Simulation summary

| compound | space group | case | theory | remark | result | experiment |
|---|---|---|---|---|---|---|
| Sn₂Zn₃O₅ | #44 | - | DFT-PBEsol | - | hole effective mass (harmonic mean over directions) 0.917 m_0 | - |
| Co₃Ni₄Cu | #99 | - | EAM (force field) | - | c44 110.0 GPa | - |
| Ba3SrBi2 | Immm | - | DFT (LDA) | - | density of states within about 0.2 eV of the Fermi energy 0.374 states/eV per atom | - |
| InGa3O6 | R-3 | - | optB86b-vdW | - | theoretical smallest valence-to-conduction band gap at the same k-point 1.922 eV | In0.5Ga1.5O3 (alloy, monoclinic beta-Ga2O3 type (dominant), C2/m): band gap = 4.55 eV (film) |
| WC-type niobium nitride | - | - | DFT (r2SCAN) | - | mean atomic volume 11 Å3/atom | volume = 10.44 Å³/atom (diffraction) |
| HfNBr | - | sheet, +2% biaxial strain in its plane | PBE0@PBE | - | CBM depth below vacuum 3.5 eV | - |
| BaSrV₂O₆ | #187 | - | optB88-vdW | - | density of states within about 0.2 eV of the Fermi energy 0.483 states/eV per atom; spin polarization ratio near the Fermi energy 79.89 %; highest spin magnetic moment among all atomic sites 0.283 Bohr magnetons | - |
| Hf₂ZrS₆ | #12 | +1% biaxial strain in the (001) plane | DFT-PBEsol | doubtful | electron effective mass m* 0.61 m_0 | - |
| Ni₂VCr₃O₈ | #8 | - | PBE+U | - | mean atomic volume 11 Å3/atom | - |
| Ge2N2O | Cmc21 | +2.4% uniaxial strain along [001] | PBE+D3 | - | electron effective mass m* 0.32 m_0 | - |
| Sr₂HfSnO₆ | #123 | at 8 GPa | HSE06@PBE | - | theoretical smallest valence-to-conduction band gap at the same k-point 5.050 eV | - |
| IGZO | #160 | +1.5% biaxial strain in the (0001) plane, other dimensions held | PBE+D3(BJ) | - | strain energy Es 6.173 meV per atom; mean in-plane stress σ∥ (positive = tensile) 5.162 GPa | - |
| iron monoantimonide | #194 | - | DFT-PBEsol | doubtful | mean atomic volume 16 Å3/atom | - |
| cubic niobium carbide | - | +0.8% biaxial strain in the (001) plane | DFT-PBEsol | - | density of states within about 0.2 eV of the Fermi energy 0.367 states/eV per atom; average vF 8.101 10⁵ m/s; strain energy Es 3.215 meV per atom; mean in-plane stress σ∥ (positive = tensile) 6.067 GPa | - |
| BaAg₂S₂ | #164 | - | r²SCAN+D3(BJ) | - | hole effective mass (harmonic mean over directions) 0.425 m_0 | - |
| GeSiN₂O | #9 | +1.5% biaxial strain in the (001) plane | DFT-PBEsol | - | strain energy Es 4.403 meV per atom; mean in-plane stress σ∥ (positive = tensile) 3.779 GPa | - |
| YScAlN3 | Cmmm | - | DFT-PBEsol | - | theoretical smallest valence-to-conduction band gap at the same k-point 0.376 eV | - |
| Ni₂GeSi | #25 | - | WC | - | density of states within about 0.2 eV of the Fermi energy 0.473 states/eV per atom; average vF 5.263 10⁵ m/s | - |
| Ag₃CuI₄ | #215 | - | HSE03 | - | theoretical band gap Eg 2.2 eV | - |
| Pb2SnTiO6 | Fm-3m | - | PBEsol+U | - | electron effective mass m* 0.28 m_0 | - |
| MoCrS₄ | #187 | +1.2% biaxial strain in the (0001) plane | DFT (LDA) | - | mean atomic volume 16 Å3/atom | - |
| GaInO₃ | #161 | - | MACE-MPA-0+D3(BJ) (machine-learned potential) | - | enthalpy of formation -1.9 eV/atom | - |
| B₂AsSb | #115 | - | DFT-PBEsol | - | hole effective mass (harmonic mean over directions) 0.220 m_0 | - |
| MgCd₅S₃Se₃ | #156 | -1.5% biaxial strain in the (0001) plane | DFT-PBE | - | a 4.206 angstrom; unit-cell edge length c 21.11 angstrom; D_calc 4.721 g/cc; mean NN distance 2.562 angstrom; d_min(S–first shell) 2.462 angstrom; maximum first-shell bond length around sulfur 2.574 angstrom | - |
| Ca3ScCrO6 | R-3c | - | DFT (r2SCAN) | - | highest spin magnetic moment among all atomic sites 2.770 Bohr magnetons | - |
| Ta3VO10 | Pm | at 9 GPa | WC | doubtful | electron effective mass m* 1.22 m_0 | - |
| Bi₂S₂Te | #139 | at 2 GPa | PBE+D3(BJ) | - | theoretical band gap Eg 0.0 eV | - |
| RbKCd₂F₆ | #225 | - | DFT-PBE | - | theoretical smallest valence-to-conduction band gap at the same k-point 3.072 eV | - |
| NaLiTe₂ | #194 | - | DFT-PBE | - | mean atomic volume 30 Å3/atom | - |
| Y₃InN₄ | #15 | - | DFT-PBE | - | enthalpy of formation -1.2 eV/atom | - |
| Hf₂Zr₃O₁₀ | #139 | +2% biaxial strain in the (001) plane, other dimensions held | DFT-PBEsol | - | electron effective mass m* 0.83 m_0 | - |
| hafnium nitride | #194 | +1% biaxial strain in the (0001) plane | DFT (r2SCAN) | - | theoretical band gap Eg 0.0 eV | unstrained HfN (Fm-3m): band gap = 0 eV (a metal, no gap) |